DFT results

r2SCAN predicts that orthorhombic BaCoS2 (Pmmn) has a mean atomic volume of 22.9 Å^3/atom. In experiments on BaCoS2 (Cmme), the volume is 23.35 Å³/atom (295 K, diffraction).

HSE06 predicts that β-TeO3 has a calculated electronic band gap of 3.02 eV. When it is measured, the band gap is 3.25 eV (VF3-type rhombohedral (phase I, beta-TeO3), powder).

r2SCAN+rVV10 gives trigonal Zn2Al2S5 (P3m1) a G of 33.3 GPa and an elastic modulus (E) of 85.9 GPa.

r2SCAN+rVV10 gives tetragonal NaBe4P3 (P4/mmm) a calculated density of 2.16 g/cc, a signed distance to the hull of all other phases (positive above) of 35 meV/atom and an atomisation energy per atom of 3.83 eV/atom.

r2SCAN gives tetragonal V4Sb2H (I4/mmm) a formation energy of -0.28 eV/atom.

r2SCAN+D3 gives Gd6Te2S7 (P-31m) a formation energy of -2.18 eV/atom.

r2SCAN gives tetragonal Mn2Ni4Al2H (P4mm) a formation energy of -0.36 eV/atom.

r2SCAN predicts that rhombohedral Na3(CO3)F (R32) has a high-frequency dielectric constant ε∞ (r2SCAN) of 2.17.

r2SCAN gives CsLi3Cd2Te4 (I-4m2) a net spin moment of 0.00 μ_B/atom.

r2SCAN gives orthorhombic Ca2VO4 (Cmce) (spin-paired calculation) a formation energy of -3.04 eV/atom.

r2SCAN+rVV10 predicts that Rb3PbSc2O4 (P1) has a mean atomic volume of 25.7 Å^3/atom.

r2SCAN predicts that LaFe2H7 (Pmma) has a formation energy of -0.24 eV/atom.